formula, symmetry, case, functional, remark, result, measured
MgAl, -, "(11-20) thin film, ~9 Å slab cut parallel to {110} of the cubic parent structure, with Zn occupying the outermost Mg sites", LDA, -, work function Φ 4.5 eV, -
(111) L12 AuCu3 surface, -, 4.3 Å thin film, LDA, -, DOS within ~0.2 eV of EF 0.311 states/eV per atom, -
(110) face-centered cubic platinum surface, -, 8.4 Å thin film, LDA, -, work function Φ 5.8 eV, "work function = 5.53 eV (single crystal, (110) face, from a critical review of measurements)"
monoclinic nickel phosphorus trisulfide (NiPS3), "C2/m, No. 12", "ultrathin sheet, 1 layer thick", r2SCAN+rVV10, not the ground state, ionization energy 5.7 eV, NiPS3 (C2/m): ionisation energy = 6.2 eV (UV photoelectron spectroscopy)
cubic FeIrMn2, "Fm-3m, No. 225", "neutral Ir on the Mn site (IrMn), 32-atom supercell, referenced to the pure elements", PBE, -, defect formation enthalpy ΔHf 0.7 eV, -
cubic germanium antimonide (GeSb), "Fm-3m, No. 225", "(001) surface, 8.6 Å thin film", LDA, -, DOS within ~0.2 eV of EF 0.483 states/eV per atom, -
PtSSe, P3m1, "Cr substituting for Pt, 1 in 9", rev-vdW-DF2, -, DOS within ~0.4 eV of EF 0.199 states/eV per atom; spin polarization ratio near the Fermi energy 14.17 %; M_tot per cell 2.754 Bohr magnetons; largest on-site spin moment 2.665 Bohr magnetons, -
Hf5C2N3, C2/m, "Se substituting for N (site 2 of 2), 1 in 9", rSCAN, doubtful: it includes the strain energy of another functional's geometry, substitution energy E_sub 4.1 eV, -
1T-hafnium disulfide, "P-3m1, No. 164", "ultrathin sheet, 1 layer thick", LDA, -, calculated VBM–CBM gap 1.1 eV, bulk HfS2 (P-3m1): band gap = 1.96 eV (indirect)
CdZn, -, "(11-20) thin film, ~9 Å thick, outermost Cd replaced by In", PBE, -, DOS within ~0.2 eV of EF 0.331 states/eV per atom, -
monoclinic Ga5Sb2P2As, "Pm, No. 6", -, PET-MAD-S 1.6 (machine-learned potential), -, cell volume per atom 24 Å^3/atom, -
Tl4O3, P21/m, "sheet, 1 layer", LDA, -, effective mass of electrons 0.27 m_e, -
trigonal Ga3Sc2AlN6, "P31m, No. 157", -, r2SCAN+rVV10, doubtful: it includes the strain energy of another functional's geometry, E_form -1.3 eV atom⁻¹, -
Na3Li5O4, P-43m, -, PBEsol+D3(BJ), -, effective mass of electrons 0.50 m_e, -
trigonal Re2WO9, "P-3m1, No. 164", -, MACE-MPA-0 (machine-learned potential), -, cell volume per atom 14 Å^3/atom, -
Pt3Au, Pm-3m, -, r2SCAN, doubtful, mixing energy relative to Pt and Au in the Fm-3m structure 58.29 meV atom⁻¹, -
Ti2TaWN4, P3m1, "B substituting for N (next to 3 Ti and 3 W), 1 in 16", revPBE+U, -, DOS within ~0.4 eV of EF 0.433 states/eV per atom, -
delta-WN, P-6m2, "(11-20) surface, 8.5 Å film", PBEsol, -, work function Φ 4.5 eV, WN (phase not stated): work function = 5 eV (capacitor top electrode material)
(100) tetragonal Li3Cl2I surface, "I4/mmm, No. 139", 3.9 Å thin film, LAK, -, calculated VBM–CBM gap 3.9 eV, -
(001) MoPt2-type VNi2 surface, -, 15.0 Å thin film, PBE, -, surface energy per unit area 2.9 J/m^2, -
(001) monoclinic IrCoSi2 surface, "P21, No. 4", 9.2 Å thin film, PW91, -, work function Φ 4.7 eV, -
GaP, R-3m, "neutral P interstitial, 28-atom cell, Ga-rich", r2SCAN, -, defect formation enthalpy ΔHf 4.0 eV, -
monoclinic zirconium trialuminide (ZrAl3), "C2/m, No. 12", "Hf dopant on a Zr site (HfZr), sublattice concentration 1/8", r2SCAN, -, DOS within ~0.4 eV of EF 0.244 states/eV per atom, -
FeTi2P2Cl2, Cm, -, PBEsol, doubtful, calculated VBM–CBM gap 0.0 eV, -
2H-tantalum disulfide, -, "ultrathin sheet, 3 ML", r2SCAN+D3(BJ)-ATM, -, energy of cleavage 0.3 J/m^2, -
3R-molybdenum disulfide, "R3m, No. 160", "ultrathin sheet, 1 layer thick", HSE06@PBE, -, electron affinity χ 3.7 eV, MoS2 (P63/mmc): electron affinity = 4 eV
(110) rocksalt lithium chloride surface, "Fm-3m, No. 225", 3.6 Å thin film, PBE, -, ionization energy 7.1 eV, -
hexagonal CsVBr3, "P63/mmc, No. 194", "neutral Br vacancy (Vac_Br), periodic cell with 30 atoms", r2SCAN, not the ground state, mean outward relaxation of the nearest neighbours around the defect -0.016 Å; max. displacement of host atoms 0.113 Å, -
hexagonal dichromium nitride, -, "C dopant on a N site (CN) (site 1 of 2), sublattice concentration 1/9", PBEsol+U, -, DOS within ~0.4 eV of EF 1.015 states/eV per atom, -
trigonal Cd5HgS2Se4, "P3m1, No. 156", "neutral S vacancy (VS) (next to 1 Cd and 3 Hg), 36-atom supercell, referenced to the pure elements", MACE-MPA-0 (machine-learned potential), -, defect formation enthalpy ΔHf 1.2 eV, -
tetragonal Mg3H2Cl4, "I4/mmm, No. 139", -, PBEsol, -, unit-cell parameter a 7.300 Å; unit-cell edge length c 7.261 Å, -
ZrSSe, P3m1, "sheet, 5 layers", HSE06@PBE, doubtful, ionization energy 6.2 eV, -